Computed values

When Sn4SiGe5 in R3m, #160 (P = 2 GPa) is calculated with HSE06 hybrid DFT, the volume per atom is 26.4 Å3/atom. We ran SevenNet-l3i5 (machine-learned potential) on MgMnTeO6 in P312 (remark: not the ground state) and found that its frequency of the lowest Γ-point optical mode (negative values denote imaginary frequencies) is 162.3 cm⁻¹. We ran r2SCAN meta-GGA on SrSnO3 in R-3c, #167 and found that its volume per atom is 13.3 Å3/atom. In experiments on SrSnO3 (Pnma), the volume is 13.13 Å³/atom (diffraction). We ran HSE06 hybrid DFT on YScAlN3 in C2/m, #12 and found that its E_f is -1.56 eV per atom. When TaNb5Te6 in P-62m is calculated with GGA-PBEsol, the compression modulus is 134 GPa. We ran r2SCAN meta-GGA on Be2CdSe2Te in Cmc2_1, #36 and found that its mass density is 5.207 g/cc, its average nearest-neighbor distance is 2.354 Å, its a is 12.16 Å, its unit-cell parameter b is 6.820 Å, its length of lattice vector c is 6.397 Å and its ⟨d_NN⟩ (Be site, 4-fold coordination) is 2.309 Å. We ran HSE06+D3(BJ) on 1T-TiS2 and found that its volume per atom is 17.9 Å3/atom. Experiment gives it a volume of 18.96 Å³/atom (diffraction). When Hg2CdSeTe2 in Cm, #8 (with the lattice vectors of Hg2ZnSeTe2) is calculated with HSE06 hybrid DFT, the calculated direct band gap is 0.460 eV. We ran r2SCAN+D3(BJ) on TaZr2S5Se in P3m1 and found that its frequency of the lowest Γ-point optical mode (negative values denote imaginary frequencies) is 19.29 cm⁻¹. We ran rev-vdW-DF2 on CaAg4P2 in Cmmm, #65 and found that its DOS within ~0.2 eV of E_F is 0.260 states/eV per atom. We ran GGA-PBEsol on Be3Cd3S5Se in P3m1, #156 (remark: without LO-TO splitting) and found that its ω_max(Γ) is 611 cm⁻¹. When SnPb3O6 in R3, #146 is calculated with HLE17, the calculated VBM–CBM gap is 1.76 eV. We ran r2SCAN meta-GGA on Ta2Ti4CN2 in C2, #5 and found that its E_f is -1.11 eV per atom. We ran HSE06 hybrid DFT on ZnCdGe2P3As in P1, #1 (with the lattice vectors of ZnCdSi2P3As) and found that its calculated direct band gap is 1.849 eV. When Ti5Al in Cmmm, #65 is calculated with LDA (VWN), the calculated VBM–CBM gap is 0.00 eV. When Ni8Al3C in P422, #89 is calculated with AM05 (remark: doubtful: it includes the strain energy of another functional's geometry), the E_f is -0.03 eV per atom. When SnSi3 in R3m, #160 is calculated with r2SCAN meta-GGA (remark: without LO-TO splitting), the ω_max(Γ) is 473 cm⁻¹. When Pt3Cu2 in R-3m, #166 (P = 8 GPa) is calculated with GGA-PBEsol, the DOS within ~0.2 eV of E_F is 0.803 states/eV per atom. When CdMg3S4 in R3m, #160 (P = 0.5 GPa) is calculated with r2SCAN meta-GGA, the a is 4.031 Å, the length of lattice vector c is 39.50 Å, the mass density is 2.810 g/cc, the average nearest-neighbor distance is 2.453 Å and the ⟨d_NN⟩ (Mg site, 4-fold coordination) is 2.453 Å. When CaAuF5 in P-1, #2 (biaxially strained by -0.5% in the (001) plane) is calculated with r2SCAN meta-GGA (remark: doubtful: two programs disagree under PBEsol), the unit-cell parameter b is 5.058 Å. When La2Rh3Zn in R-3m, #166 is calculated with r2SCAN+SOC, the DOS within ~0.2 eV of E_F is 0.456 states/eV per atom. We ran r2SCAN meta-GGA on InGa3AlAs2Sb3 in Cm, #8 and found that its mass density is 5.243 g/cc, its average nearest-neighbor distance is 2.563 Å, its a is 14.09 Å, its unit-cell parameter b is 4.265 Å, its length of lattice vector c is 10.47 Å and its interaxial angle β in the conventional cell is 119.4 degrees. We ran r2SCAN+D4 on CuSeO3 in P-1, #2 (P = 2 GPa) (remark: not the ground state) and found that its highest spin magnetic moment among all atomic sites is 0.672 μ_B. In the lab, CuSeO3 (monoclinic, P21/c) at ambient pressure shows an ordered moment of 0.46 μB (for Cu, 1.5 K, neutron diffraction). When Cu4Ni2Sn3Sb3 in R32 (+3% biaxial strain in the (11-20) plane) is calculated with HISS, the DOS within ~0.4 eV of E_F is 0.313 states/eV per atom and the average in-plane stress (tensile positive) is 3.422 GPa. When YBr2Cl in P1 is calculated with PET-OMat-S+D3(BJ) (machine-learned potential), the compression modulus is 12 GPa. When TiPt3S6Se2 in P3m1 is calculated with GFN1-xTB (tight binding) (remark: doubtful: it relaxed to a cell whose proportions differ from the given one's by over 8%), the calculated VBM–CBM gap is 0.00 eV. When Rb2AuBi in Cmcm, #63 is calculated with HSE06 hybrid DFT, the calculated VBM–CBM gap is 1.28 eV. When Mg5S3SeTe in R3m, #160 is calculated with MACE-MPA-0 (machine-learned potential) (remark: without LO-TO splitting), the ω_max(Γ) is 372 cm⁻¹. When Ta4Nb in P-1, #2 is calculated with HSE06 hybrid DFT, the volume per atom is 18.1 Å3/atom. When HfVW2 in Cmmm, #65 is calculated with r2SCAN meta-GGA, the ρ(300 K) is 18.3 uOhm cm. When MoNiAl in Imma, #74 is calculated with GGA-PBEsol, the compression modulus is 219 GPa. We ran r2SCAN meta-GGA on VMoIrAu in Pmmm and found that its DOS within ~0.2 eV of E_F is 0.649 states/eV per atom, its avg. Fermi velocity v_F is 4.104 10⁵ m/s, its directionally averaged bare plasma frequency is 5.265 eV and its ρ × λ (directional average) is 10.09 10⁻¹⁶ Ω m².